Calculated properties

LaGaBiSb (lanthanum gallium bismuth antimonide) (C222_1)
functional: r2SCAN+rVV10
volume: 28.6 Å3/atom

Pr3ZrSb5 (praseodymium zirconium antimonide) (P6_3/mcm)
functional: r2SCAN, from the optical spectrum
conduction-electron plasma energy: 3.30 eV

SnMo2O8 (tin molybdenum oxide) (P2/c), temperature: 300, mass of: Mo, mass: 183.8
functional: Boltzmann equation in the hybrid HSE06, with Mo's mass set to 183.8
average lattice thermal conductivity at 300 K from the Boltzmann transport equation (HSE06, mass of one element changed): 5.81 W/m-K
phonon thermal conductivity κ_ph in the best heat-conducting direction at 300 K from HSE06 Boltzmann transport, with the mass of one atomic species altered: 6.96 W/m-K
lowest directional κ_L at 300 K from the HSE06 phonon Boltzmann transport equation with one element's mass modified: 5.00 W/m-K
phonon thermal conductivity anisotropy (highest/lowest direction) at 300 K from the Boltzmann equation in HSE06, with mass substitution on one element: 1.39
HSE06-BTE mean phonon thermal conductivity κ_ph at 300 K with no isotope disorder and the mass of one element substituted: 5.90 W/m-K
average fractional linewidth Γ/ω at T = 300 K from the HSE06 phonon BTE with a fictitious mass for one atomic species: 1.72 %

Hf-Au compound Hf2Au (I4/mmm)
functional: r²SCAN
volume: 20.3 Å3/atom
lab value: volume 20.19 Å³/atom (diffraction)

Al4SnSb2Se (I-42m)
functional: r2SCAN+rVV10
mass density: 4.08 g/cc
E_compound − E_competing phases: 72 meV/atom
cohesive energy: 3.60 eV/atom

HfGeO4 (I41/a)
functional: Boltzmann equation in r2SCAN
wave-like tunneling fraction of the lattice thermal conductivity at 300 K from the Boltzmann transport equation with r2SCAN: 2.99 %
κ_ph anisotropy ratio (max/min, 300 K, r2SCAN-BTE): 1.42
smallest eigenvalue of the κ_L tensor at 300 K (r2SCAN-BTE): 9.72 W/m-K
mean phonon Γ/ω at 300 K (r2SCAN BTE): 1.08 %
r2SCAN direction-averaged lattice thermal conductivity κ_L at 300 K: 12.5 W/m-K

Sc3BO6 (Pnma)
functional: G0W0 from r2SCAN
computed direct–fundamental quasiparticle gap difference (G₀W₀, electron–hole interaction neglected): 0.20 eV

Hf2ZrN (hafnium zirconium nitride) (Immm)
functional: r²SCAN
mass density: 10.86 g/cc
E_compound − E_competing phases: 67 meV/atom
cohesive energy: 6.78 eV/atom
density of states at the Fermi level: 0.49 per eV per atom

Ca3GeN (Pm-3m)
functional: r²SCAN
largest atomic magnetic moment: 0.30 μB
spontaneous magnetization: 0.06 T
absolute DOS spin polarization at E_F: 45 %
E(lowest non-FM order) − E(FM): 8 meV per magnetic atom

Fe2Co3Si (iron cobalt silicide) (Cmmm)
functional: Meep, on r2SCAN
photomask dense-line image contrast: 97.3 %
mask's best-focus shift between two pitches: 5.9 nm

BaPo (Fm-3m), temperature: 300
functional: Boltzmann equation in PET-MAD, on a structure that the potential relaxed and DFT didn't
proportion of lattice thermal conductivity due to interband phonon tunnelling at 300 K (Boltzmann transport, machine-learned interatomic potential): 0.97 %
τ_4ph⁻¹/τ_tot⁻¹ for heat-carrying phonons at T = 300 K (machine-learned potential, Boltzmann equation): 16.2 %
Λ_50 at 300 K (phonon BTE, MLIP): 27.7 nm
lattice thermal conductivity along the a axis at 300 K from the Boltzmann transport equation with a machine learning interatomic potential: 5.48 W/m-K
lattice thermal conductivity along the b axis at 300 K from the Boltzmann transport equation with a machine-learning potential: 5.48 W/m-K
lattice contribution to the c-axis thermal conductivity at 300 K from Boltzmann transport theory with a machine learning potential (MLP): 5.48 W/m-K

Ag2HfTe3 (silver hafnium telluride) (C2/m)
functional: HSE
computed band gap: 1.13 eV

defect chalcopyrite ZnGa2Te4
functional: HSE
electron density-of-states effective mass (HSE06): 0.43 m_0
HSE06 Fermi surface complexity factor for electrons: 1
m_e* (HSE06, lightest direction): 0.36 m_0
HSE06 electron effective mass along the heaviest direction: 0.45 m_0
smallest HSE06-calculated vertical energy difference between the electron band and the next band near the CB edge: 0.09 eV
assured n-type complexity factor calculated with the HSE06 hybrid functional: 0.9

ZnInAsSe (R3m)
functional: HSE
phonon thermal conductivity along a at 300 K from the BTE with HSE06 force constants: 9.34 W/m-K
lattice thermal conductivity along the b axis at 300 K from the Boltzmann transport equation with HSE06: 9.34 W/m-K
κ_L along c at 300 K (HSE06, phonon BTE): 9.76 W/m-K
thermal-conductivity-weighted median phonon mean free path at 300 K from HSE06 BTE calculations: 110.3 nm
directionally averaged lattice thermal conductivity κ_L of the isotopically pure crystal at 300 K from the HSE06 phonon BTE: 9.60 W/m-K
4ph share of the total scattering rate of heat-carrying phonons at 300 K (HSE06 phonon BTE): 13.3 %

SrIrSi3 (strontium iridium silicide) (I4mm)
functional: r²SCAN
imaginary part of the interband dielectric function averaged over 800–2500 nm: 43.5
spectrally averaged (700–1350 nm) volume-normalised absorption of a small nanosphere in water: 4.7 μm² per μm³
spectrally averaged (400–700 nm) volume-normalised absorption of a small nanosphere in water: 18.7 μm² per μm³

In3TaO7 (indium tantalum oxide) (P-1)
functional: HSE
formation energy from the elements: -1.97 eV/atom